{"formula": "Al2NP", "sg": "P3m1", "case": "-1.5% (10-10) biaxial strain", "xc": "optB86b-vdW", "V/N [Å^3/atom]": 14.8}
{"formula": "Pa3Sb4", "sg": "I-43d", "case": "-1% [110] uniaxial strain", "xc": "MACE-MPA-0 (machine-learned potential)", "V/N [Å^3/atom]": 26.9}
{"formula": "Si3As4", "sg": "P6_3/m", "xc": "r²SCAN", "V/N [Å^3/atom]": 24.8}
{"formula": "Al2GaInSb4", "sg": "P-4m2", "xc": "r²SCAN", "V/N [Å^3/atom]": 30.5}
{"formula": "anatase (titanium dioxide)", "case": "+1% (001) biaxial strain", "xc": "PBE", "V/N [Å^3/atom]": 11.7, "observed": "unstrained TiO2 (I41/amd): volume = 11.37 Å³/atom (298 K, diffraction)"}
{"formula": "hexagonal close-packed titanium", "case": "-1.6% (0001) biaxial strain", "xc": "PBE", "V/N [Å^3/atom]": 17.1, "observed": "unstrained Ti (P63/mmc): volume = 17.66 Å³/atom (diffraction)"}
{"formula": "TlRb2SbCl6", "sg": "Fm-3m", "xc": "PET-OMat-S (machine-learned potential)", "V/N [Å^3/atom]": 37.1}
{"formula": "zinc zirconate", "sg": "R3c", "xc": "SevenNet-0 (machine-learned potential)", "V/N [Å^3/atom]": 12.1}
{"formula": "AlGa2ScN4", "sg": "Pm", "xc": "PBEsol", "V/N [Å^3/atom]": 11.8}
{"formula": "WTi4N5", "sg": "Immm", "xc": "SevenNet-0 (machine-learned potential)", "V/N [Å^3/atom]": 9.7}
{"formula": "Pt3N", "sg": "P6_322", "xc": "PET-OMat-S (machine-learned potential)", "V/N [Å^3/atom]": 14.0}
{"formula": "HZO", "sg": "Pmmn", "case": "+1.5% (001) biaxial strain", "xc": "r²SCAN", "V/N [Å^3/atom]": 11.4}
{"formula": "sodium yttrium fluoride", "sg": "R-3m", "case": "under 2.5 GPa", "xc": "PET-OMat-S (machine-learned potential)", "V/N [Å^3/atom]": 13.7}
{"formula": "BaSb2", "sg": "P21/m", "xc": "PBEsol", "V/N [Å^3/atom]": 33.7}
{"formula": "Ni3Pt3Si2", "sg": "Pmmm", "xc": "PET-OMat-S (machine-learned potential)", "V/N [Å^3/atom]": 12.9}
{"formula": "aluminium sulfide", "sg": "R-3c", "xc": "CHGNet 0.3.0 (machine-learned potential)", "V/N [Å^3/atom]": 17.4}
{"formula": "B2 MoW", "sg": "Pm-3m", "xc": "PET-OMat-S (machine-learned potential)", "V/N [Å^3/atom]": 16.0}
{"formula": "barium germanate", "sg": "P6_3/mmc", "xc": "PBE", "V/N [Å^3/atom]": 14.8}
{"formula": "LiLaBi2", "sg": "P4/nmm", "case": "+1.5% uniaxial strain along [110]", "xc": "r²SCAN", "V/N [Å^3/atom]": 28.8}
{"formula": "ZrHfGe2O8", "sg": "I-4", "case": "+1% (001) biaxial strain", "xc": "SevenNet-0 (machine-learned potential)", "V/N [Å^3/atom]": 10.8}
{"formula": "silicon carbide", "sg": "Cm", "xc": "Tersoff (force field)", "remark": "doubtful: it relaxed to a cell whose proportions differ from the given one's by over 8%", "V/N [Å^3/atom]": 10.6, "observed": "SiC (24-layer polytype, R3m): volume = 10.37 Å³/atom (diffraction)"}
{"formula": "NiIr2TiSi4", "sg": "Pm", "xc": "r2SCAN+rVV10", "V/N [Å^3/atom]": 13.9}
{"formula": "OsMgBa2O6", "sg": "Fm-3m", "case": "under 3 GPa", "xc": "MACE-MPA-0 (machine-learned potential)", "V/N [Å^3/atom]": 13.4}
{"formula": "beryllium bromide", "sg": "P3_121", "xc": "r²SCAN", "V/N [Å^3/atom]": 25.7, "observed": "BeBr2 (Ibam): volume = 26.77 Å³/atom (diffraction)"}